Computed values

compound & space group & method & average volume per atom [Å^3/atom] & measured \\
\hline
Sc2Hf6Zr & Cmcm & DFT-r2SCAN & 22.8 & - \\
PbAlB2O5F & Pmn21 & DFT-r2SCAN & 11.5 & - \\
YPdO2 & R-3m & DFT-PBEsol & 15.4 & - \\
FeCoIrAl & F-43m & DFT-r2SCAN & 12.7 & - \\
KBaMo2O6 & F-43m & r2SCAN+U & 13.1 & - \\
K2Sn2O3 & I213 & DFT-HSE06 & 21.3 & K2Sn2O3 (R-3m): volume 21.28 Å³/atom (diffraction) \\
MnOCl & Pmmn & DFT-PBE & 18.6 & - \\
KCu3S3 & C2/m & r2SCAN+rVV10 & 19.9 & - \\
Ba2CuO4 & I4/mmm & r2SCAN+rVV10 & 14.6 & - \\
RbNaTeO3 & P63 & DFT-PBE & 19.7 & - \\
Pb3B4O6F6 & P1 & DFT-PBEsol & 12.2 & - \\
LiAlSi & F-43m & DFT-PBE & 17.4 & volume 17.38 Å³/atom (diffraction) \\
BiBO3 & Cc & r2SCAN+rVV10 & 12.6 & BiBO3 (P21/c): volume 13.07 Å³/atom (diffraction) \\
FePO4 & P1 & DFT-r2SCAN & 18.4 & FePO4 (P3121): volume 13.62 Å³/atom (173 K, diffraction) \\
Na3InCl6 & P-31c & r2SCAN+rVV10 & 24.9 & - \\
U4Ga7Al6 & Im-3m & DFT-PBE & 19.1 & - \\
Ba2MgP2 & Ibam & DFT-PBE & 30.2 & - \\
NaCrBr3 & P-1 & r2SCAN+rVV10 & 26.8 & - \\
BC4 & R-3m & DFT-PBE & 6.1 & - \\
Ag2PSe3 & R-3 & r2SCAN+D4 & 22.4 & Ag2PSe3 (P212121): volume 22.54 Å³/atom (diffraction) \\
Hg9Te & P21 & DFT-r2SCAN & 29.8 & - \\
Li2Ag2SiTe4 & I-42m & DFT-r2SCAN & 27.2 & - \\
Rb2KInF6 & P42/mmc & DFT-r2SCAN & 23.3 & Rb2KInF6 (Fm-3m): volume 18.78 Å³/atom (298 K, diffraction) \\
Li5Cu9S9 & R3m & DFT-PBEsol & 15.6 & - \\
ordered Cs0.5Li0.5Cl & C2/c & r2SCAN+rVV10 & 28.9 & - \\
Lu2OsCl2 & R-3m & r2SCAN+rVV10 & 21.9 & - \\
SrOs4B4 & P42/n & DFT-PBE & 13.1 & - \\
KCuF4 & P21/m & DFT-r2SCAN & 14.3 & - \\
MoGa2 & Fddd & DFT-r2SCAN & 15.2 & - \\
LaMnRuO6 & P312 & r2SCAN+U & 12.9 & - \\
LiCuSc2Se4 & R3m & DFT-r2SCAN & 20.8 & - \\
Sc2InCl5F2 & C2/m & r2SCAN+rVV10 & 22.6 & - \\